Simulation summary

* CdMg2SeTe2 (space group C222), cell parameters taken from CdMg2STe2: hybrid DFT (HSE06) (remark: without LO-TO splitting) highest phonon wavenumber at q = 0 (without LO–TO splitting) 314 1/cm
* ZrNb2MoS8 (space group P3m1): rVV10 lowest ω_opt(Γ) (< 0 if imaginary) 15.04 1/cm
* ZnO (space group F-43m), +1.6% biaxial strain in the (110) plane, other dimensions held: r2SCAN0 theoretical E_g 3.3 eV; vs experiment: unstrained ZnO (zinc blende, F-43m): band gap 3.27 eV
* Ag2AuSn2 (space group P3m1), at 3 GPa: PET-OMat-S (machine-learned potential) (remark: doubtful: the cells may differ in a second way, such as a distortion that only some of them made, so their differences needn't come from the stated change; without LO-TO splitting) highest phonon wavenumber at q = 0 (without LO–TO splitting) 157 1/cm
* CaCd3O4 (space group Pmmm): MACE-MPA-0 (machine-learned potential) (remark: without LO-TO splitting) highest phonon wavenumber at q = 0 (without LO–TO splitting) 410 1/cm
* molybdenum (Mo), -0.8% biaxial strain parallel to (110): DFT (r2SCAN) mean density of states in a window of roughly ±0.2 eV centred on E_F 0.570 states/eV per atom, avg. Fermi velocity v_F 8.346 10⁵ m/s, directionally averaged bare plasma frequency 8.758 eV, directionally averaged resistivity–mean free path product 6.162 10⁻¹⁶ Ω m², strain energy E_s 2.857 meV atom⁻¹, direction-averaged in-plane stress σ_ip (positive for tension) -3.887 GPa; vs experiment: Mo (Im-3m): product of resistivity and mean free path 7.7 10⁻¹⁶ Ω m² (film, 295 K, by Fuchs' model, Fuchs-Sondheimer fit of resistivity against thickness); unstrained Mo (Im-3m): plasma energy 7.5 eV
* LaAlGa2 (space group P-3m1): DFT (r2SCAN) ΔE_f -0.6 eV atom⁻¹
* zinc(II) sulfide (ZnS) (space group R3m): PET-OMAD-S (machine-learned potential) lowest ω_opt(Γ) (< 0 if imaginary) 56.10 1/cm